PBEsol predicts that a neutral Mo vacancy in WMo2Si6 (C222) (36-atom cell, from the pure elements) has a ΔE_f of 3.06 eV.

r2SCAN gives CaMgNi4O8 (I-4, No. 82) an electron band mass of 1.75 m₀.

PBE gives MnBi2Se2Te2 (R-3m, No. 166) a highest spin moment of any atom of 4.228 μB.

PBEsol predicts that neutral silicon on the germanium site in GeSi5 (Imm2, No. 44) (30-atom host supercell, Si-rich regime) has a ΔE_f of 0.01 eV.

PBEsol gives the (100) surface of TaW (Cmmm) (9.7 Å film) (remark: doubtful: it includes the strain energy of another functional's geometry) a surface energy γ of 3.99 J/m².

r2SCAN gives LiCoAs (P4/nmm, No. 129) (remark: doubtful: it includes the strain energy of another functional's geometry) an E_form of -0.46 eV/atom.

LDA predicts that a (10-10)-oriented surface of TiAl (titanium monoaluminide) (P-3m1, No. 164) (7.7 Å thick film) has a DOS within ~0.2 eV of E_F of 1.121 states/eV per atom.

PBE+D3(BJ) predicts that an atomically thin sheet of HfTaSn2S8 (P2/m, No. 10) (number of layers: 1) has a cleavage energy E_cl of 0.37 J/m².

PBEsol predicts that a (100)-oriented surface of Cs2S3 (dicesium trisulfide) (Cmc21, No. 36) (11.4 Å thick film) has an average nearest-neighbor distance ⟨d_NN⟩ of 2.594 Å, a geometric slab thickness excluding atomic radii of 10.64 Å and a closest atom–atom distance of 2.062 Å.

LDA predicts that Ta3Ge4Si2(001) surface (C2, No. 5) (20.0 Å thick film) has a DOS within ~0.2 eV of E_F of 0.540 states/eV per atom.

MACE-MPA-0 (machine-learned potential) predicts that a (100)-oriented surface of low cristobalite (silicon(IV) oxide) (5.1 Å thick film) has a surface energy γ of 0.66 J/m². Experiment gives SiO2 (amorphous) a mean surface energy of 0.27 J/m² (surface enthalpy).

PBE0@PBE gives an atomically thin sheet of BiSbSeTe2 (C2/m, No. 12) (2-layer) a theoretical electronic band gap of 1.17 eV.

PBE+D3(BJ) gives an atomically thin sheet of ordered In0.5Ga0.5Se (Pm, No. 6) (2-layer) an electron affinity χ of 4.37 eV.

PW91 predicts that zinc-blende indium monobismuthide(110) surface (9.7 Å thick film) has a theoretical direct gap E_g,dir of 0.235 eV.

PBE gives ordered Sn0.5Ge0.5(11-20) surface (R-3m, No. 166) (H-capped slab of thickness 6.6 Å) an electron affinity χ of 3.98 eV.

PBE0@PBE gives LiAsSe2(010) surface (Cc, No. 9) (8.1 Å thick film) an electron affinity χ of 4.06 eV.

optB88-vdW gives TiMoN(100) surface (Imma, No. 74) (6.2 Å thick film) (remark: doubtful: it includes the strain energy of another functional's geometry) a surface energy γ of 2.22 J/m².

rev-vdW-DF2 predicts that an atomically thin sheet of 2H-tungsten(IV) sulfide (3-layer) has an electron affinity χ of 4.24 eV. As measured, WS2 (R3m) has an electron affinity of 3.62 eV (film, 1 layer, inverse photoemission with UPS).

PBEsol gives diamond cubic elemental silicon(111) surface (Fd-3m, No. 227) (H-capped slab of thickness 15.8 Å) a theoretical electronic band gap of 0.80 eV. Experiment gives bulk Si (diamond cubic, Fd-3m) a band gap of 1.1 eV.

PBE gives an aluminum-on-silicon substitution in MoSiC2 (P63mc, No. 186) (1 of 8 replaced) a unit-cell parameter a of 3.136 Å, a unit-cell edge length c of 11.12 Å, a mean dopant–neighbour distance over the 4 closest atoms of 2.011 Å and a change in average atomic volume of 0.889 %.

PBEsol gives a neutral Nb vacancy in NbTaMo2 (I4/mmm) (under -3% of biaxial strain in the (001) plane, 32-atom cell) a DOS within ~0.4 eV of E_F of 0.725 states/eV per atom.

PBEsol gives InAl2P2As (P3m1, No. 156) a theoretical largest gap near E_F of 0.695 eV and a theoretical highest occupied to lowest unoccupied eigenvalue gap of 0.695 eV.

HSE06@PBE predicts that orthorhombic magnesium silicon nitride(100) surface (Pna21, No. 33) (8.0 Å thick film) has a theoretical electronic band gap of 3.38 eV. As measured, bulk MgSiN2 (wurtzite-type superstructure, orthorhombic, Pna21) has a band gap of 5.6 eV (powder, X-ray absorption and emission spectroscopy).

PBEsol predicts that L12 LaTl3(111) surface (Pm-3m, No. 221) (8.3 Å thick film) has a vacuum work function of 3.56 eV.

PBEsol gives a neutral Rb vacancy in RbCaF3 (Pm-3m) (40-atom cell, from the pure elements) (remark: doubtful: the cell's symmetry or starting geometry may have kept it from a lower structure) a ΔE_f of 6.21 eV.

GFN1-xTB (tight binding) predicts that a neutral germanium vacancy defect (site 8 of 9) in ordered Sn0.1Ge0.9 (Cm, No. 8) (30-atom simulation cell) has a DOS within ~0.4 eV of E_F of 0.292 states/eV per atom.

revPBE predicts that rh-diindium trioxide(0001) surface (7.4 Å thick film) has a surface energy γ of 0.89 J/m².

PBEsol predicts that a neutral O interstitial in Se (P3121) (27-atom cell) has a displacement d_max of the most displaced host atom of 0.479 Å.

optB86b-vdW gives TaW2(001) surface (Fmmm, No. 69) (20.4 Å thick film) a vacuum work function of 5.02 eV.

AM05 gives a (10-10)-oriented slab of K2RhF6 (potassium hexafluororhodate(IV)) (approximately 10 Å thick, with Na on the outermost K sites) a highest spin moment of any atom of 0.641 μB.

r2SCAN gives an atomically thin sheet of orthorhombic germanium(II) sulfide (Pnma, No. 62) (3-layer) an electron affinity χ of 3.53 eV. Measurements on GeS (Pnma) find an electron affinity of 4.11 eV (photoemission ionisation energy minus band gap).

LAK predicts that ordered CdS0.5Se0.5 (Pmn21, No. 31) (remark: doubtful: it includes the strain energy of another functional's geometry) has an E_form of -0.87 eV/atom.